DFT results

Formula; Space group; Case; Method; Remark; Result; lab value
LiCa2LaTi4O12; I4/mmm; at 8 GPa; DFT-LDA; -; V/N 10.7 Å3/atom; -
vacancy-ordered double perovskite Cs2PtCl6; Fm-3m; -; HSE03; -; calculated minimum vertical band gap 3.160 eV; optical gap 2.16 eV (powder)
ScPbPI2; P-6m2; -; r2SCAN+rVV10; -; electron effective mass m* 0.89 m_e; -
MoHfS4; Cmmm; -; DFT (PBEsol); -; V/N 20.1 Å3/atom; -
HfGeO4; Cmmm; -2.4% equibiaxial strain in (010); MACE-MPA-0 (machine-learned potential); -; V/N 10.7 Å3/atom; unstrained HfGeO4 (I41/a): volume 10.34 Å³/atom (diffraction)
CdGe2Cl6; P-3m1; -; rev-vdW-DF2; -; V/N 25.4 Å3/atom; -
PdNiGe; P3m1; -; WC; -; N(E) within ~0.2 eV of E_F 0.529 states/eV per atom; -
Ni2HgSi; P4/mmm; -; DFT-LDA; -; "N(E) within ~0.2 eV of E_F 0.354 states/eV per atom; mean Fermi velocity ⟨v_F⟩ 6.065 10⁵ m/s"; -
Hf6FeGa2; P-62m; -; DFT (PBEsol); -; N(E) within ~0.2 eV of E_F 1.058 states/eV per atom; -
hexagonal close-packed Ru; -; +0.5% equibiaxial strain in (0001); EAM (force field); -; V/N 13.7 Å3/atom; unstrained Ru (P63/mmc): volume 13.57 Å³/atom (diffraction)
SnNiBr4; -; sheet; r2SCAN meta-GGA; -; maximum local spin moment 1.522 Bohr magnetons; -
hexagonal InGaO3; P63/mmc; at 6 GPa; HSE06@PBE; -; calculated band gap 3.39 eV; InGaO3 (β-Ga2O3 type, C2/m) at ambient pressure: band gap 3.3 eV (approximate)
Fe3CoMn2; P3m1; -; DFT (PBEsol); -; ΔE_f 0.01 eV/atom; -
Rb2CuCl4; Cmce; (001)-plane biaxial strain: +2%, cell clamped out of plane; vdW-DF-cx; -; maximum local spin moment 0.450 Bohr magnetons; -
ordered Zr0.5Ti0.5SnS4; -; ultrathin sheet; DFT (PBEsol); -; ionisation energy 6.58 eV; -
Cu3S2Se; P-6m2; uniaxially strained by +2.4% along [0001]; DFT-LDA; -; "N(E) within ~0.4 eV of E_F 0.300 states/eV per atom; energy relative to the unstrained structure 4.692 meV per atom; σ (uniaxial, tension positive) 3.640 GPa"; -
InGa3N3Sb; P3m1; -2.4% equibiaxial strain in (0001); DFT-LDA; -; V/N 14.5 Å3/atom; -
ordered AlP0.5Sb0.5; P3m1; -1.5% strain along [11-20], no Poisson relaxation; DFT (PBEsol); -; "energy relative to the unstrained structure 2.038 meV per atom; σ (uniaxial, tension positive) -1.799 GPa"; -
Co2B; I4/mcm; -; DFT (PBE); -; total magnetic moment per atom 0.69 μB per atom; saturation moment per atom 0.507 μB (printed per 3d atom)
MgNi2Mn2O8; Cmce; -; r2SCAN meta-GGA; -; maximum local spin moment 1.650 Bohr magnetons; -
YZnIn; Imma; -; DFT (PBEsol); without LO-TO splitting; highest-frequency Γ mode without LO–TO splitting 228 1/cm; -
TlNa2; P6/mmm; -; PET-OMAD-S (machine-learned potential); -; lowest optical phonon frequency at Γ (imaginary shown as negative) -45.83 1/cm; -
AuAlN2; R3m; -; DFT (PBEsol); -; calculated band gap 0.00 eV; -
BiSbTe3; R3m; at 3 GPa; HSEsol; -; calculated band gap 0.18 eV; -
Pb2Cd3S4Se; Imm2; +1.5% biaxial strain in the (001) plane; DFT (PBEsol); -; "lattice parameter along the a axis 4.305 Å; b 4.360 Å; lattice parameter c 31.18 Å; density ρ 5.440 g/cm3; average nearest-neighbor distance ⟨d_NN⟩ 2.638 Å; shortest center-to-vertex distance in the Pb coordination polyhedron 2.815 Å"; -
HfGeSi2O8; I-4m2; -; MACE-MPA-0 (machine-learned potential); -; lowest optical phonon frequency at Γ (imaginary shown as negative) -109.3 1/cm; -
MoCo; R-3m; -; DFT-LDA; "not the ground state; doubtful: it includes the strain energy of another functional's geometry"; energy relative to the P4/mmm phase 107.6 meV per atom; -
MgSiAs2; R-3m; +1% equibiaxial strain in (0001); DFT (PBEsol); -; "lattice parameter along the a axis 3.663 Å; lattice parameter c 19.53 Å; density ρ 4.440 g/cm3; average nearest-neighbor distance ⟨d_NN⟩ 2.608 Å; shortest center-to-vertex distance in the Mg coordination polyhedron 2.805 Å; largest Mg–ligand distance in the first coordination shell 2.805 Å"; -
TaNbC2; P4/mmm; on the lattice of TaNbN2; DFT (PBE); doubtful; N(E) within ~0.2 eV of E_F 0.329 states/eV per atom; -
Cu2MnPbS4; I-42m; -; DFT (PBE); -; total magnetic moment per atom 0.38 μB per atom; -
ordered AlAs0.5Sb0.5; R3m; -; PET-OMAD-S (machine-learned potential); -; "VRH shear modulus G 30.76 GPa; Hill-averaged Young's modulus 78.11 GPa; C11 101.7 GPa; C12 34.10 GPa; C13 31.41 GPa; C33 112.0 GPa"; -
ordered Mo0.75W0.25S1.25Se0.75; P3m1; -0.8% equibiaxial strain in (0001); DFT (PBEsol); -; calculated band gap 0.55 eV; -